DFT results

At the DSH level, YSeF (P6<sub>3</sub>/mmc, no. 194) shows a calculated widest gap near the Fermi level of 3.123 eV and a calculated gap between filled and empty levels of 3.123 eV.

At the r²SCAN+rVV10 level, Cd<sub>4</sub>Al<sub>6</sub>O<sub>12</sub>Te (I-43m, no. 217) shows a calculated widest gap near the Fermi level of 3.102 eV and a calculated gap between filled and empty levels of 3.102 eV.

According to evGW@r²SCAN, rocksalt GaN (Fm-3m, no. 225) has a calculated widest gap near the Fermi level of 1.886 eV and a calculated gap between filled and empty levels of 1.886 eV. As measured, GaN (P63mc) has a band gap of 3.36 eV (300 K, direct).

At the HSE06 hybrid DFT level, a neutral Cl interstitial (Cl<sub>i</sub>) in CsCu<sub>2</sub>Cl<sub>2</sub>I (P2<sub>1</sub>/m, no. 11) (24-atom supercell) shows a calculated widest gap near the Fermi level of 2.603 eV, a calculated gap between filled and empty levels of 0.371 eV, a net spin moment of the cell of 1 μB and a largest spin moment on one atom of 0.314 μB.

According to r2SCAN meta-GGA, wurtzite-derived Mg<sub>2</sub>PN<sub>3</sub> has a calculated widest gap near the Fermi level of 4.356 eV and a calculated gap between filled and empty levels of 4.356 eV. In experiments on it, the band gap is 5.3 eV (powder, N K-edge X-ray emission and absorption spectroscopy).

According to DFT (PBEsol), a neutral vacancy on the Rb sublattice (V<sub>Rb</sub>) in Rb<sub>2</sub>ScInBr<sub>6</sub> (R-3, no. 148) (30-atom supercell) has a calculated widest gap near the Fermi level of 1.862 eV and a calculated gap between filled and empty levels of 0.026 eV.

According to AM05, I at the Te position (I<sub>Te</sub>) in Li<sub>2</sub>MgGeTe<sub>4</sub> (I-4, no. 82) (site fraction 1/16) has a calculated widest gap near the Fermi level of 0.594 eV and a calculated gap between filled and empty levels of 0.000 eV.

At the mBEEF level, ZrSnS3Se (P3m1) shows a calculated widest gap near the Fermi level of 0.971 eV and a calculated gap between filled and empty levels of 0.971 eV.